DFT results

1. orthorhombic Li2GeO3 (space group P212121, no. 19): r2SCAN mean electron effective mass 0.50 electron masses
2. rhombohedral V2CGe (space group R3m, no. 160): HSE12 calculated band gap 0.0 eV [lab value: V2CGe (MAX phase, P63/mmc): band gap = 0 eV (a metal, no gap)]
3. Be2SnGeAs4 (space group I-4), +2% biaxial strain in the (001) plane, other dimensions held: PBEsol calculated smallest direct gap 0.841 eV
4. rhombohedral La2ZnAl3 (space group R-3m, no. 166): HSE06 density of states within about 0.2 eV of the Fermi level 0.487 states/eV per atom
5. tetragonal VF5 (space group P4/n, no. 85), under an applied pressure of 6 GPa: HSE06+D3 lowest optical phonon at the zone centre (negative if imaginary) 108.8 cm⁻¹
6. WHfS2Se2 (space group R3m): r²SCAN+rVV10 lowest optical phonon at the zone centre (negative if imaginary) 20.91 cm⁻¹
7. CdI2-type HfS2: HSE06+D3 calculated band gap 2.0 eV [lab value: band gap = 2.0 eV (1T layered)]
8. tetragonal Rh3Pt3Au2Zn4 (space group I4/mmm, no. 139), -0.8% strain applied along the [001] axis: PBEsol (remark: without LO-TO splitting) highest zone-center phonon frequency 245 cm⁻¹
9. trigonal AgTlGeCl6 (space group P312, no. 149): SevenNet-l3i5 (machine-learned potential) elastic constant C44 4.91 GPa, Poisson's ratio (Hill average) 0.406, longitudinal speed of sound in a polycrystal 2.462 km/s, transverse speed of sound in a polycrystal 0.981 km/s, elastic Debye temperature 106.3 K
10. orthorhombic BeCd3Se2Te2 (space group Cmm2, no. 35): PBEsol volume 28 Å³ per atom
11. tetragonal HfAgZn4 (space group P4/mmm, no. 123): r2SCAN lattice constant a 3.027 Å, lattice constant c 10.26 Å, density 9.675 g/cm³, mean distance to the nearest neighbour 2.678 Å
12. trigonal Mg3Hg2ZnSe6 (space group P3m1, no. 156): r2SCAN (remark: doubtful) mean lattice thermal conductivity at 300 K 1.414 W/(m K), lattice thermal conductivity across the c axis at 300 K 1.921 W/(m K), lattice thermal conductivity along the c axis at 300 K 0.400 W/(m K), mean lattice thermal conductivity at 300 K with a single isotope of each element 1.448 W/(m K)
13. rhombohedral Pt2Au3 (space group R-3m, no. 166), (0001)-plane biaxial strain: +2%: EAM (force field) energy relative to the unstrained cell 9.209 meV/atom, mean in-plane stress, positive in tension 3.977 GPa
14. tetragonal Al2CO (space group P-4m2, no. 115), (001)-plane biaxial strain: -1%: r2SCAN (remark: without LO-TO splitting) highest zone-center phonon frequency 827 cm⁻¹
15. rhombohedral Mg2Cd3Se5 (space group R-3m, no. 166), at the lattice parameters of Mg2Cd3S5: r2SCAN calculated smallest direct gap 0.990 eV
16. orthorhombic MgZn3Se3Te (space group Amm2, no. 38), (001)-plane biaxial strain: -3%: PBEsol (remark: doubtful) static dielectric constant 10